compound  symmetry  case  theory  remark  result  expt.
Fe$_{4}$Rh  R-3m  -  PET-OMat-S (machine-learned potential)  -  G$_{H}$ 74.13 GPa; E$_{VRH}$ 185.0 GPa; elastic stiffness c11 252.8 GPa; elastic stiffness c12 33.24 GPa; elastic stiffness c13 50.70 GPa; elastic stiffness c33 338.9 GPa  -
FeLi$_{4}$F$_{7}$  F-43m  -  DFT-PBE  -  G$_{H}$ 16.87 GPa; E$_{VRH}$ 45.91 GPa; elastic stiffness c11 66.92 GPa; elastic stiffness c12 49.06 GPa; elastic stiffness c44 25.78 GPa; maximum local spin moment 4.188 Bohr magnetons  -
ordered Hg$_{0.5}$Zn$_{0.5}$Se  P6$_{3}$mc  -  DFT-PBEsol  -  G$_{H}$ 18.95 GPa; E$_{VRH}$ 51.08 GPa; elastic stiffness c11 77.83 GPa; elastic stiffness c12 43.96 GPa; elastic stiffness c13 39.13 GPa; elastic stiffness c33 105.7 GPa  -
ε-FeSi  P213  -  DFT-PBEsol  -  G$_{H}$ 152.6 GPa; E$_{VRH}$ 377.9 GPa; elastic stiffness c11 422.9 GPa; elastic stiffness c12 149.1 GPa; elastic stiffness c44 164.1 GPa; VRH Poisson's ratio 0.238  shear modulus 116.5 GPa (ultrasonic interferometry with synchrotron X-rays), Young's modulus 310 GPa, C11 316.7 GPa (single crystal, 300 K), C12 112.9 GPa (single crystal, 292.8 K, ultrasonic pulse-echo), C44 125.2 GPa (single crystal, 300 K)
Ga$_{3}$NAs$_{2}$  I-4m2  -  DFT-PBE  doubtful  G$_{H}$ 45.85 GPa; E$_{VRH}$ 115.4 GPa; elastic stiffness c11 149.7 GPa; elastic stiffness c12 38.82 GPa; elastic stiffness c13 55.61 GPa; elastic stiffness c33 118.3 GPa  -
ordered Ge$_{0.5}$Si$_{0.5}$O$_{2}$  Cmmm  -  rigid-ion Morse (force field)  -  G$_{H}$ 150.4 GPa; E$_{VRH}$ 385.6 GPa  -
NaCl-type SrSe  -  -  SevenNet-l3i5+D3(BJ) (machine-learned potential)  -  G$_{H}$ 22.64 GPa; E$_{VRH}$ 58.43 GPa; elastic stiffness c11 100.3 GPa; elastic stiffness c12 19.57 GPa; elastic stiffness c44 15.06 GPa; VRH Poisson's ratio 0.290  -
Na$_{2}$GeO$_{2}$  P2$_{1}$2$_{1}$2$_{1}$  same cell size and shape as Na$_{2}$SnO$_{2}$  DFT-PBEsol  -  G$_{H}$ 18.88 GPa; E$_{VRH}$ 39.71 GPa; VRH Poisson's ratio 0.052; longitudinal acoustic velocity (polycrystalline average) 3.613 km/s; transverse sound velocity v$_{t}$ of the polycrystalline aggregate 2.484 km/s  -
HgSiNSb  P3m1  -  MACE-MPA-0 (machine-learned potential)  -  G$_{H}$ 11.52 GPa; E$_{VRH}$ 32.59 GPa; elastic stiffness c11 85.52 GPa; elastic stiffness c12 47.17 GPa; elastic stiffness c13 45.20 GPa; elastic stiffness c33 138.4 GPa  -
AlY$_{4}$N$_{5}$  R-3m  -  MACE-MPA-0 (machine-learned potential)  -  G$_{H}$ 85.83 GPa; E$_{VRH}$ 219.8 GPa; elastic stiffness c11 291.0 GPa; elastic stiffness c12 125.5 GPa; elastic stiffness c13 81.32 GPa; elastic stiffness c33 342.1 GPa  -
CuAgCo  P3m1  -  MACE-MPA-0 (machine-learned potential)  -  G$_{H}$ 43.53 GPa; E$_{VRH}$ 116.8 GPa; elastic stiffness c11 218.3 GPa; elastic stiffness c12 113.5 GPa; elastic stiffness c13 63.43 GPa; elastic stiffness c33 198.6 GPa  -
In3AlP2Sb2  R3m  -  DFT-PBEsol  -  G$_{H}$ 24.36 GPa; E$_{VRH}$ 63.51 GPa; elastic stiffness c11 87.06 GPa; elastic stiffness c12 38.80 GPa; elastic stiffness c13 32.00 GPa; elastic stiffness c33 105.8 GPa  -